DFT results

compound  symmetry  case  experiment  theory  remark  result
bcc Sn  Im-3m  -  Sn (I41/amd): volume = 27.05 Å³/atom (diffraction)  DFT (LDA)  -  mean atomic volume 25.3 Å^3/atom
PNbS4  I-4  -  -  DFT-PBE  without LO-TO splitting  top zone-centre optical mode 414 cm-1
ReMo2TaS8  Pmm2  (010) biaxial strain, ε = -1%  -  r²SCAN+D3(BJ)  -  maximum first-shell S–neighbour separation r_max 2.430 Å; relative change in the (010) interplanar spacing 0.126 %
PbCsFBr2  P4/mmm  -  -  PBE+D3  -  mean atomic volume 35.7 Å^3/atom
SnGeSi2O8  P2/m  ε_[010] = +2%, uniaxial  -  DFT-PBE  -  lattice constant a 4.408 Å; b 2.947 Å; lattice parameter c 8.866 Å; calculated density 5.415 g/cm3; average distance from each atom to its closest neighbor 1.842 Å; smallest first-neighbour distance of tin 2.025 Å
SnMnAg2  Fm-3m  -  -  PET-OMat-S (machine-learned potential)  without LO-TO splitting  top zone-centre optical mode 137 cm-1
Ca2ZrTiO6  I4/m  -  -  SevenNet-l3i5 (machine-learned potential)  without LO-TO splitting  top zone-centre optical mode 806 cm-1
TaFeO4  P2_1/c  +2.4% [100] uniaxial strain, lateral dimensions fixed  -  DFT-PBE  -  net magnetization 0.00 μ_B/atom
CoRu5  P-3m1  -  -  DFT-PBE  -  net magnetization 0.19 μ_B/atom
Al2PdLi  Fm-3m  at a pressure of 5 GPa  -  rev-vdW-DF2  -  C44 108.9 GPa; ν (Hill average) 0.289; longitudinal wave velocity of the polycrystalline aggregate 6.455 km/s; speed of sound (shear waves, polycrystal) 3.519 km/s; θ_D from elastic constants 490.9 K
MgSiO3  R3c  -  MgSiO3 (Pbca): volume = 10.43 Å³/atom (diffraction)  SevenNet-0+D3(BJ) (machine-learned potential)  -  mean atomic volume 8.4 Å^3/atom
anti-PbCl2-type Rb2S  -  -  -  HSE06@PBE  -  calculated direct gap E_g,dir 3.116 eV
Hg2SSe  P3m1  -  -  DFT (LDA)  doubtful  longitudinal wave velocity of the polycrystalline aggregate 3.086 km/s; speed of sound (shear waves, polycrystal) 1.051 km/s; θ_D from elastic constants 119.2 K
SnSiGe2  P-4m2  ε_[001] = +3.6%, uniaxial  -  WC  -  strain energy E_s 6.928 meV/atom; longitudinal stress in uniaxial tension (+) or compression (−) 2.482 GPa
Al3Nb2Ti3  P6_3/mcm  (10-10) biaxial strain, ε = -1.5%  -  DFT-PBEsol  -  mean atomic volume 16.7 Å^3/atom
HgZnSeTe  R3m  -  -  MACE-MPA-0+D3(BJ) (machine-learned potential)  -  VRH shear modulus G 14.01 GPa; E_Hill 38.14 GPa; C11 66.94 GPa; C12 34.32 GPa; C13 31.61 GPa; C33 85.91 GPa
PdFe  R-3m  (10-10) biaxial strain, ε = -2%  unstrained PdFe (P4/mmm): ordered moment = 3.01 μB (for Fe, extrapolated from room temperature to 0 K, by neutron diffraction)  DFT-PBE  -  near-Fermi-level density of states (DOS, window half-width ≈ 0.2 eV) 0.946 states/eV per atom; mean magnitude of the group velocity on the Fermi surface 3.627 10⁵ m/s; spin polarization P close to the Fermi level -71.42 %; max. atomic spin moment m_s 2.990 Bohr magnetons; strain energy E_s 10.07 meV/atom; average of the two in-plane principal stresses (tension taken as positive) -5.827 GPa
V2Sr2Ba2O9  P6_3/m  -  -  DFT-r2SCAN  -  max. atomic spin moment m_s 0.000 Bohr magnetons
Fe2O3  R-3c  (0001) biaxial strain, ε = +1.6%  unstrained Fe2O3 (α, corundum, R-3c): ordered moment = 5 μB (for Fe, approximate, neutron diffraction)  DFT-PBEsol  doubtful: the run may have ended in a false, metastable or unconverged electronic or spin state  near-Fermi-level density of states (DOS, window half-width ≈ 0.2 eV) 0.814 states/eV per atom; spin polarization P close to the Fermi level -98.02 %; max. atomic spin moment m_s 0.934 Bohr magnetons; strain energy E_s 3.924 meV/atom; average of the two in-plane principal stresses (tension taken as positive) 5.175 GPa
NbBiTe4  Imma  (010) biaxial strain, ε = +1%  -  DFT-PBEsol  -  strain energy E_s 0.803 meV/atom; average of the two in-plane principal stresses (tension taken as positive) 0.419 GPa
CdPbSeTe  P3m1  -  -  DFT-PBE  -  calculated energy band gap 0.81 eV
GaInNAs  Pmm2  -  -  PET-OMat-S (machine-learned potential)  -  VRH shear modulus G 27.37 GPa; E_Hill 73.64 GPa
Rb2KCrF7  P4/mbm  -  -  PBE+U  -  lattice constant a 8.236 Å; lattice parameter c 5.895 Å
NbZrHf2O8  P-4m2  ε_[110] = -0.75%, uniaxial  -  MACE-MPA-0 (machine-learned potential)  -  mean atomic volume 11.2 Å^3/atom